Calculations on a neutral Se-on-S antisite (site 3 of 9) in a sheet of HfSn₄S₉Se (30-atom simulation cell) with optB88-vdW yield a VBM depth below vacuum of 6.39 eV.
Calculations on the (001) facet of Ni₂PtF₈ in C2/m (d_slab = 4.2 Å) with GAM (remark: not the ground state) yield a largest atomic spin magnetic moment of 1.610 μ_B.
With AM05, we obtain for ordered Sr₀.₅Ca₀.₅Te₂ in P4/nbm (remark: doubtful: the gap is so narrow that the bands may be crossed or inverted) a theoretical band gap of 0.10 eV.
Calculations on scheelite LuNbO4 in I41/a with MS1 yield a theoretical minimum vertical band gap of 4.296 eV.
With LDA, we obtain for the (100) facet of PtB in I4/mmm (d_slab = 7.6 Å) an electronic density of states near the Fermi level (within about 0.2 eV) of 0.462 states/eV per atom.
Measurements on undoped Zn2Mo3O8 (polar hexagonal A2Mo3O8 (kamiokite type), P63mc) find a band gap of 1.75 eV (single crystal, optical transmittance). With r²SCAN, we obtain for Sn at the Mo position in Zn₂Mo₃O₈ in P6₃mc (site fraction 1/6) (remark: doubtful: this method may have relaxed the cell to another structure than the given one) a theoretical largest eigenvalue gap in the neighborhood of the Fermi level of 0.503 eV and a theoretical energy separation between the highest filled and lowest empty states of 0.503 eV.
Calculations on Fe at the Au position in Ni₄AuS₈ in F4̄3m (site fraction 1/4) with r2SCAN+rVV10 yield an electronic density of states near the Fermi level (within about 0.4 eV) of 0.480 states/eV per atom.
Calculations on a nanosheet of ZnPS₃ in P1̄ (2-layer) with r2SCAN+D3(BJ) yield a m_e* of 0.62 m_e.
With rev-vdW-DF2, we obtain for the (100) facet of D022 NbAl₃ in I4/mmm (d_slab = 3.8 Å) (remark: doubtful: it includes the strain energy of another functional's geometry) an E_surf of 2.19 J m-2.
With SOGGA11, we obtain for Ca3Cu2O5 in Immm an electronic density of states near the Fermi level (within about 0.4 eV) of 0.197 states/eV per atom.
With GGA-PBEsol, we obtain for As substituting for N (site 2 of 2) in Nb2CN in P-6m2 (1 in 12) an electronic density of states near the Fermi level (within about 0.4 eV) of 0.506 states/eV per atom.
With WC, we obtain for a neutral Sn vacancy in Zr5Zn2Sn in Fmmm (32-atom cell, from the pure elements) (remark: doubtful: it includes the strain energy of another functional's geometry) a ΔE_f of 4.01 eV.
Calculations on Sr5CaHfO8 in Immm with GGA-PBEsol yield a Hill-averaged shear modulus G_H of 60.56 GPa, a Young's modulus E in the Hill approximation of 150.1 GPa, a largest normal-mode wavenumber at the simulation cell's Brillouin-zone center of 580.5 cm^-1, a formation energy referenced to the Fm3̄m phases of Sr₆HfO₈ and Ca₆HfO₈ of 12.22 meV/atom, a Poisson's ratio (Voigt–Reuss–Hill average) of 0.239 and a longitudinal sound velocity v_l (polycrystalline) of 5.810 km s⁻¹.
Calculations on Li at the Sn position in pyrite-type SnO₂ in Pa3̄ (site fraction 1/16) with GGA-PBEsol yield a total spin magnetic moment of the cell of 3 μ_B and a largest atomic spin magnetic moment of 0.313 μ_B.
Calculations on Al at the Ge position in CaAu₂Ge₂ in I4/mmm (site fraction 1/10) with AM05 (remark: doubtful: it includes the strain energy of another functional's geometry) yield a substitution energy of -0.25 eV.
Calculations on a neutral O interstitial in Pb4S3Se in Cmmm (32-atom cell, from the pure elements) with r²SCAN yield a ΔE_f of -0.32 eV.
With r2SCAN+D3(BJ), we obtain for a neutral Zn-on-Ga antisite (site 5 of 6) in ZnGa₆SnN₈ in Pm (32-atom simulation cell) a theoretical largest eigenvalue gap in the neighborhood of the Fermi level of 1.506 eV and a theoretical energy separation between the highest filled and lowest empty states of 0.000 eV.
Calculations on InAl₃As₃Sb in Cm with GGA-PBEsol yield a minimum optical phonon frequency ω_min at the Γ point (imaginary modes negative) of 46.65 cm^-1.
With r²SCAN, we obtain for antifluorite Mg₂Ge in Fm3̄m an average volume per atom of 21.5 Å^3/atom.
With r²SCAN, we obtain for the (101̄1) facet of CaPt₆B₂ in P6/mmm (d_slab = 3.6 Å) an E_surf of 1.73 J m-2.
With AM05, we obtain for a (001)-oriented slab of Ag₈Cu (approximately 11 Å thick, {311} in cubic notation, with gold replacing the outermost silver) a work function of 4.80 eV.
Calculations on the (001) facet of CaZnSn in Pnma (d_slab = 4.0 Å) with r2SCAN+SOC (remark: doubtful: it includes the strain energy of another functional's geometry) yield an E_surf of 0.77 J m-2.
Calculations on Te at the Se position (4-fold site) in Rh₄InSe₈ in I4̄m2 (site fraction 1/16) with HSE yield an electronic density of states near the Fermi level (within about 0.4 eV) of 0.337 states/eV per atom.
Calculations on the (010) surface of Ge3Si in Pmc21 (6.9 Å film, hydrogen-capped) with r²SCAN yield a theoretical band gap of 1.25 eV.